{"compound": "palladium", "system": "at p = 4 GPa", "method": "PBEsol", "atomic volume [A^3/atom]": 14.3, "experimental value": "Pd (Fm-3m) at ambient pressure: volume = 14.71 Å³/atom (diffraction)"}